Calculated properties

formula & space group & case & theory & remark & net magnetic moment μ [Bohr magnetons per atom] & experimental value \\
\hline
Sn$_2$FeBa$_2$O$_7$ & P$\bar{4}$2$_1$m & - & DFT-r2SCAN & - & 0.00 & - \\
CrMn3Ge4 & R3 & -3.6% uniaxial strain along [0001] & DFT-PBE & - & 0.84 & - \\
AlNi$_2$Ag & P3m1 & -3.6% equibiaxial strain in (10$\bar{1}$0) & DFT-PBE & - & 0.08 & - \\
AlV$_2$O$_4$ & I4$_1$/amd & -1.5% equibiaxial strain in (001) & DFT-PBE & - & 0.00 & - \\
SnNiO$_2$Cl$_2$ & - & two-dimensional (2D) nanosheet & PBE+U & - & 0.33 & - \\
Ni$_3$CoB$_2$ & Fmm2 & - & TPSS & - & 0.19 & - \\
Co3Sn2S2 & R-3m & - & DFT-HSE06 & - & 0.14 & saturation moment per atom 0.1286 μB (single crystal, 2 K, SQUID magnetometry) \\
Al$_7$Zn$_2$Rh$_3$Eu$_2$ & Cmcm & - & PBE+U & - & 1.02 & - \\
Co$_6$NbTi & P$\bar{6}$m2 & - & AM05 & - & 0.00 & - \\
VHfO$_4$ & P2$_1$ & +1% equibiaxial strain in (010) & DFT-PBEsol & - & 0.17 & - \\
Co4FeSbO8 & C2/m & - & PBE+U & - & 0.36 & - \\
Co$_2$Si & Fm$\bar{3}$m & - & DFT (LDA) & - & 0.14 & - \\
Cu$_3$MgO$_4$ & P$\bar{4}$3m & - & MS2 & - & 0.37 & - \\
MgNiClBr3 & - & sheet & WC & - & 0.33 & - \\
CrI2 & - & sheet & revPBE & - & 1.33 & - \\
CoMnSb$_4$ & P2/m & - & DFT-PBEsol & - & 0.31 & - \\
Ti2MnPd20C6 & Fm-3m & - & DFT-PBE & - & 0.15 & - \\
L10 FePd & - & - & DFT-r2SCAN & - & 1.72 & FePd (alloy, Fm-3m): saturation moment per atom 1.685 μB (magnetic induction) \\
VS2 & - & sheet, +2.4% biaxial strain in its plane & DFT (LDA) & doubtful & 0.00 & - \\
W3Mn3B4 & Amm2 & - & DFT-PBEsol & - & 0.47 & - \\
GaFe$_2$P & P2$_1$ & +4.5% equibiaxial strain in (001) & r²SCAN+rVV10 & - & 0.68 & - \\
FeCuBaYO$_5$ & P4mm & -2.4% equibiaxial strain in (001) & DFT-PBEsol & - & 0.48 & - \\
FeSbO$_4$ & F222 & +2.4% equibiaxial strain in (100) & LDA+U & - & 0.00 & - \\
TiCuSb & P63/mmc & on the lattice of TiCuBi & DFT-r2SCAN & - & 0.40 & - \\